Computed values

DFT (PBE) predicts that Al2PAs [P3m1] (+2.4% biaxial strain in the (11-20) plane) has a calculated smallest direct gap of 1.653 eV.
DFT (PBEsol) predicts that NaCl-type strontium sulfide has a calculated smallest direct gap of 2.770 eV. Experimentally, it has a smallest direct gap of 4.83 eV (NaCl type, single crystal, 2 K, direct gap at X point).
HSE06@PBE gives RbYS2 [R-3m] (+1.6% biaxial strain in the (0001) plane, other dimensions held) a calculated smallest direct gap of 4.070 eV.
HSE06@PBE predicts that antifluorite potassium selenide has a calculated smallest direct gap of 3.153 eV.
DFT (LDA) predicts that CdZnTe2 [P-4m2] (on the lattice of HgZnTe2) has a calculated smallest direct gap of 0.826 eV.
DFT (PBEsol) predicts that chalcopyrite silver indium telluride (remark: doubtful: the gap is so narrow that the bands may be crossed or inverted) has a calculated smallest direct gap of 0.078 eV. Experiment gives it a smallest direct gap of 1.12 eV (300 K, absorption).
HSE06@PBE predicts that K2PdC2 [P-3m1] (+1% uniaxial strain along [0001]) has a calculated smallest direct gap of 2.414 eV. Experimentally, unstrained K2PdC2 (P-3m1) has a smallest direct gap of 2.55 eV (powder, diffuse reflectance).
DFT (PBEsol) predicts that antifluorite potassium sulfide (at 2 GPa) has a calculated smallest direct gap of 2.903 eV.